First-principles data

crystal	symmetry	system	method	remark	result	experimental value
rock-salt TiC	Fm3̄m	Mo-for-Ti substitution, 1/16 substitution	PET-OMat-S (machine-learned potential)	-	ΔE_sub 1.02 eV	-
Cd₆S₃TeSe₂	P31m	-	HSE03	-	theoretical electronic band gap 1.24 eV	-
alpha-Ga₂O₃	-	-	PBEsol	-	formation enthalpy -1.96 eV/atom	Ga2O3 (β, monoclinic, C2/m): formation enthalpy = -1089.1 kJ/mol
(101̄0) 4H-SiC surface	P6₃mc	10.7 Å thick hydrogen-passivated film	PBE	-	electron affinity χ 2.43 eV	-
(110) body-centered cubic Nb surface	-	film thickness 9.2 Å	ADP (force field)	-	surface energy per unit area 1.60 J/m2	Nb (Im-3m): mean surface energy = 2.1 J/m² (high temperature, printed temperature unit doubtful)
TaVSb₂O₁₀	Cm	-	LDA	doubtful: it includes the strain energy of another functional's geometry	formation enthalpy -2.18 eV/atom	-
GaSe	P-6m2	-	PBEsol+D3(BJ)	-	theoretical direct band gap 0.583 eV	smallest direct gap = 2.03 eV (ε, single crystal, optical absorption)
MgInAlO4	R3m	-	SevenNet-l3i5 (machine-learned potential)	-	G_Hill 61.44 GPa; polycrystalline Young's modulus (Hill) 162.3 GPa; elastic stiffness coefficient c11 228.9 GPa; elastic stiffness coefficient c12 116.3 GPa; elastic stiffness coefficient c13 105.0 GPa; elastic stiffness coefficient c33 248.2 GPa	-
(100) K2NiF4-type Ba₂ZrS₄ surface	-	film thickness 7.4 Å	PBEsol	-	electron affinity χ 3.43 eV	-
ZrTiN₂	P4/mmm	neutral Zr monovacancy, periodic cell with 32 atoms	r2SCAN	-	near-Fermi-level density of states (DOS, window half-width ≈ 0.4 eV) 0.383 states/eV per atom	-
Sc₂O₃	R3m	-	SevenNet-l3i5+D3(BJ) (machine-learned potential)	-	volume per atom 12.3 Å³ per atom	Sc2O3 (Ia-3): volume = 11.89 Å³/atom (296 K, diffraction)
(001) AgAl surface	I4₁/amd	film thickness 12.5 Å	RPBE	-	vacuum work function 4.38 eV	-
(010) HfTa₂NbC₄ surface	C2/m	film thickness 7.9 Å	PET-OMat-S (machine-learned potential)	-	surface energy per unit area 3.03 J/m2	-
BaCo2As2	I4/mmm	(101) surface, 7.4 Å film	PW91	doubtful	near-Fermi-level density of states (DOS, window half-width ≈ 0.2 eV) 0.634 states/eV per atom	-
(100) Al₃As₂Sb surface	Imm2	film thickness 6.2 Å	PBE	-	ionisation energy 5.05 eV	-
Ge₄SSeTe₂	Pm	neutral Te on the Se site, biaxially strained by -1.5% in the (010) plane (ordered-cell indices), supercell of 32 atoms, chemical potentials of the pure elements	vdW-DF-C09	doubtful: it includes the strain energy of another functional's geometry	ΔE_f 0.57 eV	-
CoNiGeSi	Pmn2₁	Ga-for-Co substitution, doped with 12.5% gallium	PBE	-	near-Fermi-level density of states (DOS, window half-width ≈ 0.4 eV) 0.329 states/eV per atom	-
MgCdZn₂O₄	Pm	-	revPBE	-	theoretical width of the largest electronic gap close to E_F 0.827 eV; theoretical E_LUMO − E_HOMO 0.827 eV	-
Sr₂RuSnO₆	I4/m	Ga-for-Ru substitution, 1/4 substitution	PBE	-	M_tot per cell 7 μB; maximum spin magnetic moment on a single atom 1.522 μB	-
Y₃ScSi₆N₈O₆	Cm	-	PBEsol	-	formation enthalpy -2.19 eV/atom	-
(010) Ta₃CN₂ surface	Amm2	film thickness 4.6 Å	PBEsol	-	surface energy per unit area 3.58 J/m2	-
(100) FeB-type HfSi surface	Pnma	film thickness 6.8 Å	r2SCAN+rVV10	doubtful: it includes the strain energy of another functional's geometry	surface energy per unit area 2.80 J/m2	-
TiPdGe	P6̄2m	-	vdW-DF-cx	-	near-Fermi-level density of states (DOS, window half-width ≈ 0.2 eV) 0.465 states/eV per atom	-
2H-CuInO2	P63/mmc	-	r2SCAN+rVV10	-	volume per atom 13.5 Å³ per atom	CuInO2 (R-3m): volume = 13.60 Å³/atom (diffraction)